First-principles data

Task: estimate the MS2 result for Re$_4$Si$_7$ (rhenium silicide) [Cm].
Answer: lattice constant a 23.077 Å, lattice constant b 3.128 Å, lattice constant c 8.286 Å and cell angle β 92.69 degrees

Q: What does HSE06 hybrid DFT give for NdB$_6$ (neodymium boride) [Pm$\bar{3}$m]?
A: The lattice constant a is 4.120 Å.
In experiments on it, a = 4.11 Å (CaB6 type (D21)).

Q: What does revPBE+D3 give for hexagonal close-packed Os?
A: The lattice constant a is 2.728 Å and the lattice constant c is 4.312 Å.
Experiment gives it a = 2.734 Å (hexagonal, 298 K).

Task: estimate the B3LYP result for L12 ScRh$_3$.
Answer: lattice constant a 3.940 Å
Experiment gives it a = 3.903 Å (polycrystal).

Q: What does optB86b-vdW give for Ti$_2$SnC MAX phase [P6$_3$/mmc]?
A: The lattice constant a is 3.157 Å and the lattice constant c is 13.671 Å.
In the lab, it shows a = 3.16, c = 13.68 Å.

Q: What does GGA-PBEsol give for orthorhombic perovskite CaZrO$_3$?
A: The lattice constant a is 5.746 Å, the lattice constant b is 7.973 Å and the lattice constant c is 5.551 Å.
In the lab, it shows a = 4.02 Å (perovskite, on the paper's own axes).

Task: estimate the RPBE result for Pb5(PO4)3Cl [P63/m].
Answer: lattice constant a 10.432 Å and lattice constant c 7.522 Å
As measured, it has a = 9.976, c = 7.351 Å (pyromorphite).

Task: estimate the BLYP result for GdAs (gadolinium arsenide) [Fm$\bar{3}$m].
Answer: lattice constant a 5.998 Å
In the lab, it shows a = 5.86 Å (NaCl structure).

Q: What does BEEF-vdW give for C15 YIr2 [Fd-3m]?
A: The lattice constant a is 7.602 Å.
In experiments on YIr2 (Fd-3m), a = 7.5 Å (diffraction).

Task: estimate the MS2 result for dwornikite (NiSO$_4$·H$_2$O).
Answer: lattice constant a 6.784 Å, lattice constant b 7.673 Å, lattice constant c 7.391 Å and cell angle β 116.71 degrees
As measured, it has a = 6.829, b = 7.605, c = 7.463 Å (monoclinic kieserite type (alpha), single crystal, 293 K, C2/c setting, single-crystal XRD, on the paper's own axes).

Q: What does HSE06+D3 give for AlOCl [Pmmn]?
A: The lattice constant a is 3.120 Å, the lattice constant b is 3.599 Å and the lattice constant c is 7.725 Å.
Experiment gives it a = 3.61, b = 3.62, c = 7.67 Å (diffraction, on the paper's own axes).

Q: What does HSEsol give for tetradymite-type Sb$_2$Te$_2$Se [R$\bar{3}$m]?
A: The lattice constant a is 4.162 Å and the lattice constant c is 29.976 Å.
When it is measured, a = 4.188, c = 29.937 Å (302 K, diffraction).